Simulation summary

Mg₄S₂SeTe (Imma, No. 74) (Imma ordering, 46% unlike pairs) was studied in LAK (remark: doubtful: it includes the strain energy of another functional's geometry), where its ΔE_f equals -1.3 eV atom⁻¹.
WSSe (P6̄m2, No. 187) (P6̄m2 ordering, 35% unlike pairs) was studied in PET-OMAD-S+D3(BJ) (machine-learned potential), where its ΔE_f equals -0.8 eV atom⁻¹.
Within SevenNet-l3i5 (machine-learned potential), LuSi₂TaO₈ (I4̄m2, No. 119) is found to have a ΔE_f of -3.0 eV atom⁻¹.
WVSe₂Te₂ (P6̄m2, No. 187) was studied in rev-vdW-DF2, where its ΔE_f equals -0.4 eV atom⁻¹.
NaBiZr₂O₆ (P4mm, No. 99) was studied in DFT (r2SCAN), where its ΔE_f equals -2.8 eV atom⁻¹.
Within DFT-PBE, YTiO₃ (R3̄c, No. 167) is found to have a ΔE_f of -3.1 eV atom⁻¹.
Within PET-OMAD-S+D3(BJ) (machine-learned potential), Ga5P2As2Sb (Cm) is found to have a ΔE_f of -0.3 eV atom⁻¹.
Within DFT-PBE, PtCo (C2/m, No. 12) is found to have a ΔE_f of -0.1 eV atom⁻¹. When PtCo (P4/mmm) is measured, the formation enthalpy is -25 kJ/mol (thermochemical compilation).
Within PBE+U, Cr₂S₂O₉ (Fdd2, No. 43) is found to have a ΔE_f of -1.5 eV atom⁻¹.
RhCo (P6̄m2, No. 187) was studied in MACE-MPA-0 (machine-learned potential), where its ΔE_f equals 0.1 eV atom⁻¹.
RuFeS4 (P2/m) was studied in DFT (LDA), where its ΔE_f equals -0.8 eV atom⁻¹.
Within DFT-PBEsol, NaHP₂O₆ (R32, No. 155) is found to have a ΔE_f of -1.4 eV atom⁻¹.
SnSi₅C₆ (P3m1, No. 156) was studied in optB86b-vdW (remark: doubtful: it includes the strain energy of another functional's geometry), where its ΔE_f equals 0.0 eV atom⁻¹.
RuAlN (P4/nmm, No. 129) was studied in BLYP (remark: doubtful: it includes the strain energy of another functional's geometry), where its ΔE_f equals 0.2 eV atom⁻¹.
LiYPCl (R3m, No. 160) was studied in MACE-MPA-0 (machine-learned potential) (remark: doubtful: it includes the strain energy of another functional's geometry), where its ΔE_f equals -1.5 eV atom⁻¹.
HfNbSi₂ (Pmmm, No. 47) was studied in DFT-PBEsol, where its ΔE_f equals -0.5 eV atom⁻¹.
Within DFT-PBEsol, ordered Ge₂.₅Si₀.₅N₄ (Pm, No. 6) (remark: doubtful: it includes the strain energy of another functional's geometry) is found to have a ΔE_f of -0.4 eV atom⁻¹.
LaLuSc₂O₆ (P3̄m1, No. 164) was studied in DFT (r2SCAN), where its ΔE_f equals -3.8 eV atom⁻¹.
Within DFT-PBEsol, HfSiC₂ (R3m, No. 160) is found to have a ΔE_f of 0.0 eV atom⁻¹.
Within WC, ZrCo2 (Fd-3m) (remark: doubtful: it includes the strain energy of another functional's geometry) is found to have a ΔE_f of -0.4 eV atom⁻¹. Experimentally, it has a formation enthalpy of -107 kJ/mol (298 K, direct synthesis calorimetry).
Within r2SCAN+rVV10, NaHgB₂C₂ (P3̄m1, No. 164) (remark: doubtful: it includes the strain energy of another functional's geometry) is found to have a ΔE_f of 0.1 eV atom⁻¹.
Within r2SCAN+rVV10, B2 CoAl (Pm-3m) is found to have a ΔE_f of -0.6 eV atom⁻¹. In experiments on it, the formation enthalpy is -108.4 kJ/mol (B2).
Within DFT-PBE, Fe₃AgB₂ (P6₄22, No. 181) is found to have a ΔE_f of 0.0 eV atom⁻¹.
Within DFT (r2SCAN), SnS₂ (Fd3̄m, No. 227) (remark: doubtful: it includes the strain energy of another functional's geometry) is found to have a ΔE_f of -0.5 eV atom⁻¹. Experiment gives SnS2 (P-3m1) a formation enthalpy of -150 kJ/mol (298 K, thermochemical tables).